{"formula": "(201̄) Al₂₃GdO₄₈Si₆ surface", "sg": "Pm", "xc": "r²SCAN", "surface energy [J/m^2]": 1.09}
{"formula": "S₅Se₃Zr₄", "sg": "R3m", "xc": "r2SCAN+rVV10", "atomic volume [Å³/atom]": 24.4}
{"formula": "Na3SbO", "sg": "Cmc21", "xc": "r2SCAN+rVV10", "atomic volume [Å³/atom]": 21.1}
{"formula": "spinel magnesium scandium selenide", "xc": "r²SCAN", "computed band gap [eV]": 1.52, "observed": "optical gap = 2.3 eV (a weak edge, below a stronger one near 2.8 eV, at 295 K, from a Tauc plot of absorption, on a powder)"}
{"formula": "CdSn2As2", "sg": "R-3m", "xc": "r2SCAN+rVV10", "bulk modulus K [GPa]": 59}
{"formula": "aluminum oxide Al₆O", "sg": "P3m1", "xc": "r2SCAN+rVV10", "ρ [g/cm³]": 2.95, "formation energy with respect to competing phases [meV/atom]": 93, "atomization energy per atom [eV/atom]": 4.33, "total DOS at the Fermi energy [per eV per atom]": 0.29}
{"formula": "magnesium acetylide (MgC₂)", "sg": "P4₂/mnm", "xc": "r²SCAN", "magnetization M [μB per atom]": 0.00}
{"formula": "hafnium zirconium sulfide Hf₅ZrS₈", "sg": "Pm", "xc": "r²SCAN", "atomic volume [Å³/atom]": 19.0}
{"formula": "CsNi25Sn5Te10", "sg": "P4/m", "xc": "r2SCAN+rVV10", "ρ [g/cm³]": 6.75, "formation energy with respect to competing phases [meV/atom]": 158, "atomization energy per atom [eV/atom]": 4.14, "total DOS at the Fermi energy [per eV per atom]": 0.49}
{"formula": "Ca2C", "sg": "P42/mnm", "xc": "r²SCAN", "atomic volume [Å³/atom]": 23.9}
{"formula": "zirconium titanium silicide Zr₂Ti₃Si₄", "sg": "P4₁2₁2", "xc": "r²SCAN", "average vacancy-set energy [eV]": 2.79}
{"formula": "Na4Ga3Ge3O12(OH)", "sg": "P63", "xc": "HSE", "computed band gap [eV]": 3.56}
{"formula": "1T-tantalum diselenide", "xc": "r2SCAN+rVV10", "ρ [g/cm³]": 8.48, "atomization energy per atom [eV/atom]": 5.49, "total DOS at the Fermi energy [per eV per atom]": 0.53, "observed": "density = 8.569 g/cm³ (1T)"}
{"formula": "Mn2Pd7I", "sg": "I4/mmm", "xc": "r²SCAN", "shear elastic modulus [GPa]": 28, "Young's modulus of elasticity [GPa]": 70}
{"formula": "Ba₇Cu₄Ir₄O₂₄Pb", "sg": "P2", "xc": "r2SCAN+U", "ρ [g/cm³]": 8.06, "formation energy with respect to competing phases [meV/atom]": 27}
{"formula": "rhodium phosphate (RhPO₄)", "sg": "Pnma", "case": "(110)-oriented surface", "xc": "r²SCAN", "surface energy [J/m^2]": 1.32}